DFT results

Within HSE12s, CdZn2Bi2 (P-3m1) is found to have a theoretical E_g of 0.0 eV.
Al (under an applied pressure of 5 GPa) was studied in HSE, where its theoretical E_g equals 0.0 eV. As measured, Al (Fm-3m) at ambient pressure has a band gap of 0 eV (a metal, no gap).
ThCuPO (P4/nmm) ((110)-plane biaxial strain: +2%) was studied in GAM, where its theoretical E_g equals 0.0 eV.
Within optB86b-vdW, Sr6ZnAl (Cmmm) is found to have a theoretical E_g of 0.0 eV.
Within r2SCAN+D3(BJ), C4N5S3 (P-1) (+2% strain along the [010] axis, no transverse cell relaxation) is found to have a theoretical E_g of 0.0 eV.
Sc4P2SbAsO16 (Immm) was studied in HSE, where its theoretical E_g equals 2.7 eV.
Within HSE, YScSe2O6F2 (Pm) is found to have a theoretical E_g of 5.2 eV.
Within vdW-DF-cx, YSc3In2N6 (Amm2) ((001) biaxial strain, ε_∥ = -3.6%, ε_⊥ = 0) is found to have a theoretical E_g of 0.7 eV.
Within r2SCAN+rVV10, NiGeS3 (P-31m) is found to have a theoretical E_g of 0.0 eV.
Within GGA-PBEsol, Sb7AlN4P4 (P3m1) is found to have a theoretical E_g of 0.0 eV.
PdFeCl4 (I-4) (90° spin-spiral state) was studied in HSE, where its theoretical E_g equals 1.7 eV.
Cs2SiF6 (Fm-3m) ((111) biaxial strain, ε_∥ = +2%, ε_⊥ = 0) was studied in sX-LDA, where its theoretical E_g equals 9.1 eV.
Bi2TeO6 (Cmce) (-3% biaxial strain in the (100) plane, other dimensions held) was studied in r2SCAN50, where its theoretical E_g equals 6.1 eV.
Within HSE, LiNiC2O6 (R-3) (remark: doubtful: the run may have ended in a false, metastable or unconverged electronic or spin state) is found to have a theoretical E_g of 0.0 eV.
Within PBEsol+DMFT, GdNi2P2 (I4/mmm) (+1.6% uniaxial strain along [100], other dimensions held) (remark: 4f levels left out) is found to have a theoretical E_g of 0.0 eV.
YHf4Ni5 (P4/mmm) was studied in MVS, where its theoretical E_g equals 0.0 eV.
Within HISS, UPd2Al3 (P6/mmm) (remark: not the ground state) is found to have a theoretical E_g of 0.0 eV. In experiments on UPd2Al3 (P6/mmm), the band gap is 0 eV (a metal, no gap).
RhCuAl2 (P4/mmm) was studied in HSEsol, where its theoretical E_g equals 0.0 eV.
Within PBEsol+DMFT, CuIF6 (P3m1) is found to have a theoretical E_g of 0.0 eV.
NiSiS2Se (C2/m) (constrained to the PdSiS2Se lattice) was studied in rev-vdW-DF2, where its theoretical E_g equals 0.6 eV.
SrSnTeO6 (P312) was studied in LDA (VWN), where its theoretical E_g equals 2.7 eV.
Cd2SnSiAs4 (Ama2) was studied in SCAN, where its theoretical E_g equals 0.0 eV.
HgI (I4/mmm) was studied in GW (G0W0 from r2SCAN), where its theoretical E_g equals 3.0 eV. Experimentally, HgI (I4/mmm) has a band gap of 2.37 eV (at 300 K, by optical absorption, on a single crystal).
Within HSE06+D3, tetradymite-type Bi2Te2Se (R-3m) (+0.75% uniaxial strain along [1-100]) is found to have a theoretical E_g of 0.6 eV. As measured, Bi2Te2Se (R-3m) has a band gap of 0.3 eV (n-type).
Within AM05, Y2Zn2Co (Immm) (under an applied pressure of 15 GPa) is found to have a theoretical E_g of 0.0 eV.
C6H8B2O4 (P-1) (+2.4% biaxial strain in the (010) plane) was studied in GW (G0W0 from r2SCAN), where its theoretical E_g equals 5.9 eV.
Within HLE17, K3NaAu2As2 (Pm) (under an applied pressure of 4 GPa) is found to have a theoretical E_g of 1.5 eV.
Within optPBE-vdW, Sc3ZrIr2Rh2 (P4mm) is found to have a theoretical E_g of 0.0 eV.
C40H42 (P-1) (at 1 GPa) was studied in DD-RSH-CAM, where its theoretical E_g equals 2.8 eV. As measured, C40H42 (P-1) has an optical gap of 2.47 eV (film, optical absorption onset).
RbLi2BrCl2 (Immm) (-0.8% uniaxial strain along [010]) was studied in HSE, where its theoretical E_g equals 6.1 eV.
PbZn7S7Se (P3m1) was studied in GGA-PBEsol, where its theoretical E_g equals 0.4 eV.
Within HSE, Hf9Ni11 (I4/m) (under an applied pressure of 4 GPa) is found to have a theoretical E_g of 0.0 eV.